Formula & Space group & Case & Theory & Remark & Result & measured \\
\hline
rhombohedral MgPt2In3 & No. 160 & neutral Mg-site vacancy, relative to the pure elements, supercell of 24 atoms & DFT-r2SCAN & doubtful: it includes the strain energy of another functional's geometry & formation energy 2.3 eV & - \\
hexagonal SnReS4 & No. 187 & neutral S-site vacancy (next to 3 Sn), 24 atoms/cell & PBE+rVV10L & - & D(E) averaged from about 0.4 eV below to about 0.4 eV above EF 0.494 states/eV per atom & - \\
FeB4 & Pnnm & (010) surface, 10.5 Å film & DFT-PBE & doubtful & D(E) averaged from about 0.2 eV below to about 0.2 eV above EF 0.255 states/eV per atom & - \\
tetragonal Ba2SrSn3O9 & No. 123 & Fe substituting for Sn (site 1 of 2), 1 of 6 replaced & LAK & - & largest on-site spin moment 3.589 μB & - \\
tetragonal PdNiGe & No. 129 & - & SCAN & - & D(E) averaged from about 0.4 eV below to about 0.4 eV above EF 0.190 states/eV per atom & - \\
Cd2SSe & P3m1 & - & DFT-PBEsol & - & lattice parameter along the a axis 4.215 angstrom; length of lattice vector c 6.884 angstrom; ρ_calc 5.265 g/cm³; mean nearest-neighbour distance 2.555 angstrom; separation of the closest pair of atoms 2.527 angstrom & - \\
Nb3Br8 & R-3m & sheet, 2 layers & PBE+D3(BJ) & - & ionization potential (IP) 4.5 eV & - \\
trigonal LuSc2N3 & No. 164 & - & PET-OMAD-S (machine-learned potential) & - & formation energy per atom -1.9 eV atom⁻¹ & - \\
LiAgTe & F-43m & (110) surface, 4.6 Å film & DFT-PBE & doubtful: it includes the strain energy of another functional's geometry & E_surf 0.2 J/m² & - \\
trigonal MoSi3C4 & No. 156 & - & WC & doubtful: it includes the strain energy of another functional's geometry & formation energy per atom 0.0 eV atom⁻¹ & - \\
alpha-Ga2O3 (0001) surface & No. 167 & 6.7-Å-thick slab & DFT-r2SCAN & - & mean nearest-neighbour distance 1.865 angstrom; slab thickness between the outermost nuclei 4.547 angstrom; separation of the closest pair of atoms 1.779 angstrom & - \\
w-BN (10-10) surface & No. 186 & 13.2-Å-thick slab & DFT-PBE & - & calculated energy band gap 3.8 eV & bulk BN (hexagonal, P63/mmc): band gap 6.0 eV \\
hexagonal AgMg3 (0001) surface & No. 194 & 7.3-Å-thick slab & EAM (force field) & - & E_surf 0.5 J/m² & - \\
NiPS3 & C2/m & sheet, 1 layer & r2SCAN+rVV10 & not the ground state & largest on-site spin moment 1.375 μB & - \\
Ga2AlP2Sb & - & (11-20) film, about 8 Å thick (on the ordered crystal's own axes), with Bi for the outermost Sb & DFT-PBE & - & EA 3.8 eV & - \\
monoclinic InTaS2Se2 (001) surface & No. 14 & 12.7-Å-thick slab & DFT-PBE & - & ionization potential (IP) 5.8 eV & - \\
EuZn2PAs & P3m1 & (11-20) surface, 4.1 Å film & DFT-r2SCAN & - & EA 3.0 eV & - \\
VWN2 & Imm2 & (100) surface, 7.1 Å film & DFT-PBE & - & mean nearest-neighbour distance 2.056 angstrom; slab thickness between the outermost nuclei 5.470 angstrom; separation of the closest pair of atoms 1.978 angstrom & - \\
TaWO4 & Cmmm & (010) surface, 3.5 Å film & DFT-r2SCAN & - & mean nearest-neighbour distance 1.969 angstrom; slab thickness between the outermost nuclei 2.635 angstrom; separation of the closest pair of atoms 1.911 angstrom & - \\
rock-salt KCl & Fm-3m & (001) surface, 9.3 Å film & DFT (LDA) & - & EA 1.4 eV & KCl (Fm-3m): electron affinity 0.4 eV \\
zinc-blende GeC & F-43m & - & DFT (LDA) & - & V/N 11 Å³/atom & - \\
ZnO (10-10) surface & - & 8.4-Å-thick slab & PBE+rVV10L & - & ionization potential (IP) 5.8 eV & ionisation energy 8 eV ((10-10) face) \\
thortveitite-type In2Si2O7 (110) surface & - & 5.1-Å-thick slab & PBE+D3(BJ) & - & EA 5.5 eV & - \\
hexagonal Nb3Te4 & No. 176 & neutral Te-site vacancy (6-fold site), 28 atoms/cell & PW91 & - & D(E) averaged from about 0.4 eV below to about 0.4 eV above EF 0.454 states/eV per atom & - \\
rhombohedral MgZn4S4Se (11-20) surface & No. 160 & 3.9-Å-thick slab & DFT-PBEsol & - & EA 3.3 eV & - \\
Zr3SeS5 & - & sheet & DFT-PBEsol & - & EA 5.3 eV & - \\
ZrTiO4 & C2/m & Nb substituting for Ti, 1 in 6 & r2SCAN+rVV10 & - & total spin magnetic moment of the cell 1 μB; largest on-site spin moment 0.241 μB & - \\
trigonal ScInGa2O6 (10-10) surface & No. 164 & 5.7-Å-thick slab & DFT-PBEsol & - & mean nearest-neighbour distance 1.943 angstrom; slab thickness between the outermost nuclei 4.962 angstrom; separation of the closest pair of atoms 1.799 angstrom & - \\
hexagonal Ti2Ga & No. 194 & - & DFT-r2SCAN & - & lattice parameter along the a axis 4.503 angstrom; length of lattice vector c 5.453 angstrom & a = 4.51, c = 5.5 Å (Ni2In type, approximate composition, X-ray diffraction) \\
CoNiSi4 & R-3m & As substituting for Si (4-fold site), 1 in 16 & PET-OMAD-S (machine-learned potential) & - & energy of substitution 1.0 eV & - \\
rhombohedral InSb3Te6 & No. 160 & Cl substituting for Te (site 2 of 6), 1 of 24 replaced & PET-OMAD-S (machine-learned potential) & doubtful: it includes the strain energy of another functional's geometry & energy of substitution -0.6 eV & - \\
rhombohedral InGaSe2 & No. 160 & isolated sheet, number of layers: 3 & PBE+D3 & doubtful & ionization potential (IP) 5.6 eV & - \\